Calculated properties

Task: estimate the PBEsol result for TiAg2 (space group I4/mmm, No. 139).
Answer: E_f 0.0 eV per atom

Q: What does r2SCAN give for K2AgSb (space group Cmcm) (-2.25% uniaxial strain along [100], other dimensions held)?
A: The mean nearest-neighbour distance is 3.105 angstrom, the smallest first-neighbour distance of antimony is 2.702 angstrom and the d_max from Sb to its first coordination shell is 2.702 angstrom.

Q: What does r²SCAN+D3(BJ) give for Sr4Zn2SbAsBi2 (space group Cm)?
A: The theoretical band-gap energy is 0.3 eV.

Task: estimate the r2SCAN result for ordered Mg1.75Zn0.25Ge (space group P-43m, No. 215) (remark: without LO-TO splitting).
Answer: highest-frequency Γ mode without LO–TO splitting 336 cm^-1

Task: estimate the r2SCAN result for Ag2YBiTe4 (space group P2/m).
Answer: density 7.203 g/cm3, mean nearest-neighbour distance 3.059 angstrom, cell length a 7.449 angstrom, b 4.408 angstrom, c-axis lattice parameter 7.643 angstrom and conventional-cell β 109.8 degrees

Task: estimate the LDA result for Rb4AuBr2Cl (space group P2/m, No. 10).
Answer: E_f -1.7 eV per atom

Q: What does PET-MAD-S 1.6 (machine-learned potential) give for Ba2SrIn2As3P (space group Cm, No. 8)?
A: The E_f is -1.0 eV per atom.

Q: What does PET-OMAD-S (machine-learned potential) give for Sc3As2S (space group P-3m1, No. 164) ((0001) biaxial strain, ε = +3.6%)?
A: The total energy per atom referenced to zero strain is 22.23 meV/atom and the avg. in-plane stress (+ = tension) is 5.152 GPa.

Task: estimate the r2SCAN result for ScInW2N6 (space group Pm, No. 6).
Answer: mean atomic volume 14 A^3/atom

Q: What does r2SCAN give for AlIr2Sn2 (space group P-3m1, No. 164)?
A: The phonon-limited basal-plane resistivity at 300 K is 10.19 uOhm cm, the c-axis resistivity due to electron-phonon scattering at 300 K is 24.14 uOhm cm, the electron-phonon coupling constant λ is 0.220 and the conduction-electron mean free path at 300 K is 17.21 nm.

Task: estimate the HSEsol result for Hf2As2Se (space group P-3m1, No. 164) (remark: doubtful: the gap is so narrow that the bands may be crossed or inverted).
Answer: theoretical band-gap energy 0.1 eV

Task: estimate the r2SCAN result for V3Ag (space group Pm-3n, No. 223) (remark: doubtful).
Answer: bulk modulus B 173 GPa

Q: What does r2SCAN give for CsPbO6I (space group P312, No. 149) (P = 5 GPa)?
A: The εs is 8.

Task: estimate the r²SCAN+D4 result for BeCd4S5 (space group I-4).
Answer: reciprocal of the direction-averaged inverse hole effective mass 0.419 mₑ

Q: What does PBEsol give for Cd3Be2S4Se (space group R3m)?
A: The stiffness matrix element C13 is 47.94 GPa, the stiffness matrix element C33 is 150.8 GPa, the stiffness matrix element C44 is 15.48 GPa, the ν (Hill average) is 0.359, the aggregate compressional wave velocity VP is 4.527 km/s and the polycrystalline shear wave velocity is 2.125 km/s.

Q: What does HSE06 give for Ca3MgO4 (space group Cmmm, No. 65) (uniaxial strain ε = -1.6% along [001])?
A: The theoretical Eg (direct) is 5.576 eV.

Q: What does r2SCAN give for Ag2Au2SnPbO4 (space group C2, No. 5)?
A: The average nearest-neighbor distance around Pb (CN = 4) is 2.375 angstrom and the average nearest-neighbor distance around Sn (CN = 4) is 2.215 angstrom.

Task: estimate the rVV10 result for ordered In0.25Ga0.75N (space group R3m, No. 160).
Answer: theoretical band-gap energy 0.5 eV
In experiments on In0.25Ga0.75N (alloy, wurtzite, P63mc), the band gap is 2.71 eV (film, spectroscopic ellipsometry).

Task: estimate the PBEsol result for ScAg2Ga (space group P4/mmm).
Answer: mean atomic volume 18 A^3/atom

Q: What does HSE06 give for Mg2PbHgTe4 (space group P3m1) (remark: without LO-TO splitting)?
A: The highest-frequency Γ mode without LO–TO splitting is 249 cm^-1.

Q: What does r2SCAN give for Na3Sr3P2Sb (space group P-62m, No. 189)?
A: The mean atomic volume is 27 A^3/atom.

Task: estimate the r²SCAN-L result for CuGeF6 (space group P-1, No. 2).
Answer: net magnetic moment μ 0.1 Bohr magnetons per atom

Q: What does PET-MAD-S 1.6 (machine-learned potential) give for Ga2InAsSb2 (space group Imm2)?
A: The Debye temperature from elastic constants is 245.3 K.

Q: What does r2SCAN give for OsSi4P4 (space group P1, No. 1) (uniaxial strain ε = +3% along [010])?
A: The cell length a is 4.946 angstrom, the b is 5.806 angstrom, the c-axis lattice parameter is 6.171 angstrom, the density is 4.584 g/cm3, the mean nearest-neighbour distance is 2.283 angstrom and the smallest first-neighbour distance of phosphorus is 2.243 angstrom.

Task: estimate the HSE06 result for Rb2Ag2HfS4 (space group C222, No. 21).
Answer: theoretical band-gap energy 2.8 eV

Q: What does PET-OMat-S (machine-learned potential) give for Ga4N3Sb (space group Pm, No. 6)?
A: The lowest q = 0 optical phonon frequency ν_opt (minus sign if imaginary) is 62.11 cm^-1.

Q: What does r2SCAN give for Ni2PdS4 (space group Cmmm, No. 65) (P = 3 GPa)?
A: The electronic density of states near the Fermi level (within about 0.2 eV) is 0.500 states/eV per atom.

Q: What does evGW0@r²SCAN give for La5YO9 (space group P3m1, No. 156)?
A: The theoretical band-gap energy is 5.7 eV.

Q: What does PBEsol+D3(BJ) give for RbHgBiBr3Cl3 (space group P1, No. 1)?
A: The mean high-frequency relative permittivity is 3.454 and the n∞ (orientational average) is 1.859.

Q: What does HSE06 give for Ga3AlN2P2 (space group Cm, No. 8) (uniaxial strain ε = +0.75% along [010])?
A: The theoretical band-gap energy is 0.9 eV.

Q: What does r2SCAN give for Cu3Sc3SiSe8 (space group P-4, No. 81) ((001) biaxial strain, ε = -1.2%)?
A: The mean atomic volume is 24 A^3/atom.

Task: estimate the r2SCAN result for ZrTa2MoB4 (space group Pmm2, No. 25).
Answer: resistivity ρ at 300 K 25 uOhm cm